Computed values

| compound | space group | system | method | remark | result | observed |
|---|---|---|---|---|---|---|
| Ir7Cd | Fm-3m | - | HSE06 | without LO-TO splitting | highest zone-center phonon 241 cm⁻¹ | - |
| C6H12S2 | P-1 | at 1.5 GPa | evGW0@r2SCAN | - | theoretical band gap 5.0 eV | - |
| Ga5AlN4As2 | Cm | - | GGA-PBEsol | - | volume 14 Å³ per atom | - |
| LaInS2 | R-3m | +1.5% biaxial strain in the (0001) plane | HSE06 | - | lattice constant a 4.309 Å; lattice constant c 22.04 Å; density 4.469 g/cm³; mean distance to the nearest neighbour 3.006 Å; shortest distance from S to its first shell of neighbours 2.910 Å; longest distance from S to its first shell of neighbours 3.297 Å | - |
| Ta2N | P-31m | +2.4% uniaxial strain along [1-100], other dimensions held | r²SCAN | - | mean distance to the nearest neighbour 2.152 Å; shortest distance from Ta to its first shell of neighbours 2.139 Å; longest distance from Ta to its first shell of neighbours 2.193 Å | - |
| BiAs3Se6 | P21/m | -1.5% biaxial strain in the (001) plane | GW (G0W0 from r2SCAN) | - | theoretical band gap 1.0 eV | - |
| AuAgCo6In4 | P3m1 | - | GGA-PBEsol | - | density of states within about 0.4 eV of the Fermi level 1.178 states/eV per atom; spin polarisation near the Fermi level -62.48 %; largest spin moment on one atom 1.804 μB | - |
| ZrCr3Al2C2 | P3m1 | - | HSE06 | - | formation energy 0.2 eV per atom | - |
| Cu2TlBSe4 | Ama2 | - | PET-OMat-S (machine-learned potential) | - | bulk modulus 60 GPa | - |
| Pb3SnZnTe5 | R3m | - | MACE-MPA-0 (machine-learned potential) | - | volume 33 Å³ per atom | - |
| C4H16Cl6N2Pt | Immm | -2.4% uniaxial strain along [100] | r2SCAN+D3(BJ) | - | theoretical band gap 2.4 eV | - |
| Hf2Zr2Al3 | P6/mmm | - | MACE-MPA-0 (machine-learned potential) | - | lowest optical phonon at the zone centre (negative if imaginary) 56.73 cm⁻¹ | - |
| K4Li2AlGaP4 | I222 | at 8 GPa | r²SCAN | - | hole mass (harmonic mean over directions) 0.867 m_e | - |
| Ti2NbMn3 | P4/mmm | -1.5% uniaxial strain along [001] | r²SCAN | - | lattice constant a 3.009 Å; lattice constant c 8.828 Å; density 7.342 g/cm³; mean distance to the nearest neighbour 2.582 Å; shortest distance from Nb to its first shell of neighbours 2.595 Å; longest distance from Nb to its first shell of neighbours 2.595 Å | - |
| BaSnBi2 | Cmcm | +2% biaxial strain in the (100) plane | MACE-MPA-0 (machine-learned potential) | - | volume 36 Å³ per atom | - |
| hexagonal WSi2 | P6222 | - | r²SCAN | - | volume 13 Å³ per atom | WSi2 (I4/mmm): volume 13.48 Å³/atom (diffraction) |
| MgPb3TeS2Se | P1 | - | r²SCAN | - | theoretical band gap 0.9 eV | - |
| CsCl-type cesium bromide | - | -2.4% biaxial strain in the (110) plane, other dimensions held | GW (G0W0 from r2SCAN) | - | theoretical band gap 7.1 eV | unstrained CsBr (Pm-3m): band gap 7.3 eV |
| Ba2TiSnO6 | Fm-3m | - | r2SCAN0 | - | theoretical band gap 5.7 eV | - |
| B2 quicklime | - | at 6 GPa | rigid-ion Morse (force field) | - | volume 11 Å³ per atom | CaO (Fm-3m) at ambient pressure: volume 13.91 Å³/atom (diffraction) |
| PtAg3 | P63/mmc | started as Cmcm | GGA-PBEsol | without LO-TO splitting | highest zone-center phonon 206 cm⁻¹ | - |
| Cs3RbOCl2 | Immm | - | HSE06 | - | formation energy -1.6 eV per atom | - |
| FeCl2F6 | R-3 | at 3 GPa | r2SCAN+D3(BJ) | - | theoretical band gap 0.0 eV | - |
| Hf2SSeTe2 | Pmm2 | - | r²SCAN | - | reflectance at 589 nm 33.88 %; extinction coefficient at 589 nm 1.130; refractive index at 193 nm 1.806; extinction coefficient at 193 nm 1.556 | - |
| B2 VRu | - | -1.2% uniaxial strain along [111] | r²SCAN | - | density of states within about 0.2 eV of the Fermi level 1.548 states/eV per atom; mean Fermi velocity 3.200 10⁵ m/s; energy relative to the unstrained cell 1.709 meV/atom; uniaxial stress, positive in tension -3.530 GPa | - |
| C7H8O | P21 | - | DD-PBE0 | - | theoretical band gap 6.5 eV | - |
| Gd2WO6 | I-42m | - | r²SCAN | - | volume 15 Å³ per atom | - |
| CdLaAu2Zn2 | P-3m1 | - | SevenNet-l3i5 (machine-learned potential) | - | formation energy -0.5 eV per atom | - |
| potassium hexabromostannate | I4/m | - | HSE06 | - | density 3.600 g/cm³; mean distance to the nearest neighbour 2.807 Å; lattice constant a 7.497 Å; lattice constant c 11.10 Å; mean distance from the Sn site to its 6 nearest neighbours 2.615 Å | K2SnBr6 (phase not stated): density 3.783 g/cm³ |
| WRu3CoSi5 | P4mm | - | HSE06 | - | volume 12 Å³ per atom | - |
| Pb2ZnSn3S6 | C2/m | on the lattice of Pb2CdSn3S6 | HSE06 | - | theoretical band gap 0.8 eV | - |
| SrW2S6 | C2/m | - | GGA-PBEsol | - | onset of strong absorption (10 per μm) 0.965 eV; reflectance at 589 nm 32.82 %; refractive index at 589 nm 3.025; extinction coefficient at 589 nm 1.345; refractive index at 193 nm 1.739; extinction coefficient at 193 nm 1.792 | - |